Computed values

Formula  Space group  Case  Method  Remark  Result  observed
Ru$_{3}$Pt  Pmm2, no. 25  under uniaxial strain of +0.8% in the [010] direction  DFT (PBEsol)  -  lattice constant a 2.709 Å; lattice constant b 4.338 Å; lattice constant c 4.688 Å; density 15.02 g/cm³; mean distance to the nearest neighbour 2.663 Å; shortest distance from Ru to its first shell of neighbours 2.655 Å  -
Mg3SeTe2  P3m1  -  r2SCAN+D3(BJ)  -  calculated smallest direct gap 2.511 eV  -
MgAl2HfO6  R32  -  MACE-MPA-0 (machine-learned potential)  without LO-TO splitting  highest zone-center phonon 741 cm⁻¹  -
PbZrO$_{2}$Se  P4mm, no. 99  -  GLLB-SC  doubtful  hole mass (harmonic mean over directions) 0.801 m_e  -
PtNi$_{2}$CoAl$_{2}$  P4mm, no. 99  -  PET-OMat-S (machine-learned potential)  -  shear modulus (Hill average) 52.20 GPa; Young's modulus (Hill average) 142.2 GPa; elastic constant C11 212.8 GPa; elastic constant C12 134.5 GPa; elastic constant C13 167.4 GPa; elastic constant C33 180.4 GPa  -
K$_{2}$AgSbBr$_{6}$  Fm-3m, no. 225  -  LAK  -  calculated smallest direct gap 2.389 eV  -
CaMg$_{2}$Bi$_{2}$  P-3m1, no. 164  -  r2SCAN meta-GGA  -  hole mass (harmonic mean over directions) 0.149 m_e; shear modulus (Hill average) 25.57 GPa; Young's modulus (Hill average) 62.78 GPa; elastic constant C11 74.93 GPa; elastic constant C12 25.22 GPa  hole mass 0.46 m_e (single crystal, density-of-states mass from room-temperature Seebeck and Hall data)
Pd$_{8}$PI  P-4, no. 81  under uniaxial strain of +1% in the [110] direction  DFT (PBE)  -  calculated band gap 0.00 eV  -